First-principles data

Compound & Space group & System & Method & Remark & Computed bandgap [eV] & experiment \\
\hline
trigonal AsBi₂Ga₄Sb & P3m1 & - & DFT (PBEsol) & - & 0.00 & - \\
cubic GaMn₂W & Fm-3m & - & HSE12 & - & 0.00 & - \\
chalcopyrite CdGeP₂ & I-42d & -1.5% strain applied along the [001] axis & r2SCAN meta-GGA & - & 1.26 & unstrained CdGeP2 (I-42d): band gap = 1.8 eV (0 K) \\
hexagonal At₂Pb & P6₃mc & +1.2% strain applied along the [11-20] axis & HSE06 hybrid DFT & - & 2.12 & - \\
triclinic Cd₂SSe₂TeZn₂ & P1 & - & HSE06 hybrid DFT & - & 1.81 & - \\
tetragonal NO₂SrV & P4mm & at the lattice parameters of SrNbNO₂ & PBEsol+U & - & 1.14 & - \\
SrPb2Bi & P4/mmm & -0.8% biaxial strain in the (110) plane & vdW-DF-C09 & - & 0.00 & - \\
trigonal Ga₃I₃SeTe₂Zn₃ & P31m & at the lattice parameters of Hg₃Ga₃Te₂SeI₃ & ωB97X & - & 5.93 & - \\
tetragonal Al₄Ir₅Mo₂Ru & I4/mmm & -0.8% strain applied along the [100] axis & r²SCAN+SOC & - & 0.00 & - \\
rhombohedral CO₃Sr & R3m & -2.25% (11-20) biaxial strain & DD-r²SCANH & - & 8.35 & - \\
cubic MoNb₂V & Fm-3m & - & DFT-LDA & - & 0.00 & - \\
rhombohedral Al₂BiLaO₆ & R3 & +3% equibiaxial strain in (0001), other strain components zero & HSE06 hybrid DFT & - & 4.56 & - \\
RbYS2 & P-3m1 & - & HSE06 hybrid DFT & - & 3.44 & RbYS2 (R-3m): band gap = 4.04 eV (doped, band edge in photoluminescence excitation) \\
tetragonal Al₂SSe₂ & I4₁md & - & B3LYP & - & 4.03 & - \\
rhombohedral Pb₃S₃SeZn & R3m & - & HSE06 hybrid DFT & - & 0.56 & - \\
rhombohedral AlBiF₆ & R-3 & under 16 GPa & HSE06 hybrid DFT & - & 6.74 & - \\
BaRuAsO6 & P312 & - & PBEsol+SOC & not the ground state & 0.00 & - \\
monoclinic HfO₂ & P2₁/c & +3% strain applied along the [001] axis & GW (G0W0@HSE06) & - & 6.28 & unstrained HfO2 (monoclinic, P21/c): band gap = 5.8 eV \\
tetragonal AgCu₂InSn₈ & I4/mmm & - & HSE12s & - & 0.00 & - \\
monoclinic Cd₂Mg₂S₅Zn & Cm & - & PBE0+SOC & - & 3.73 & - \\
trigonal BaHfO₈V₂ & P-3m1 & +1% (10-10) biaxial strain & TPSSh & - & 4.10 & - \\
monoclinic Cs₂Te₅ & C2/m & - & HSEsol & - & 1.07 & - \\
orthorhombic InLaZn₄ & Cmmm & at the lattice parameters of LaCu₄In & SOGGA & - & 0.00 & - \\
hexagonal AuBaSn & P-6m2 & - & WC & - & 0.00 & - \\
trigonal BaMg₆N₆Sr₂ & P-31m & - & r2SCAN meta-GGA & - & 2.00 & - \\
YRu2AlSi & I4mm & - & HSE06 hybrid DFT & - & 0.00 & - \\
orthorhombic RuTi₃ & Immm & -1% (001) biaxial strain & HLE17 & - & 0.00 & - \\
orthorhombic MgN₄Th₂Zn & Pmm2 & - & HSE06 hybrid DFT & - & 1.52 & - \\
Ba2CaSe3 & P-3m1 & on the lattice of Ba2CaS3 & DD-RSH-CAM & - & 2.88 & - \\
rhombohedral NY₂ & R-3m & - & HISS & - & 0.00 & - \\
trigonal Ba₃HfO₉SnTi & P3m1 & - & r2SCAN meta-GGA & - & 3.40 & - \\
Ti5MoCo4 & P4/mmm & -1.5% biaxial strain in the (110) plane & DFT (PBEsol) & - & 0.00 & - \\